Simulation summary

Compound  Space group  System  Method  Remark  Result  lab value
FeCo2Ga4  I4/mmm  (001)-plane biaxial strain: +1.2%  DFT (PBEsol)  doubtful  lattice constant c 5.614 Å  -
Y2MnZrS6  R3  (10-10)-plane biaxial strain: -0.8%  HSE06 hybrid DFT  -  lattice constant c 17.73 Å; density 3.763 g/cm³; mean distance to the nearest neighbour 2.561 Å; shortest distance from Zr to its first shell of neighbours 2.516 Å; longest distance from Zr to its first shell of neighbours 2.612 Å; strain normal to the (10-10) plane 0.830 %  -
C2H6O6  P2_1/c  1.5 GPa  HSE06+D3  -  lattice constant c 11.51 Å; density 1.930 g/cm³; mean distance to the nearest neighbour 1.118 Å; shortest distance from O to its first shell of neighbours 1.003 Å; longest distance from O to its first shell of neighbours 1.367 Å  C2H6O6 (P21/c): a = 6.121, c = 11.89 Å (298 K, powder X-ray diffraction, on the paper's own axes)
C4Cl3CoO4Si  R3  uniaxial strain ∥ [11-20]: -1.5%  HSE06+D3  -  lattice constant c 8.980 Å; density 1.958 g/cm³; mean distance to the nearest neighbour 1.469 Å; shortest distance from O to its first shell of neighbours 1.135 Å; longest distance from O to its first shell of neighbours 1.142 Å; mean transverse strain 0.636 %  -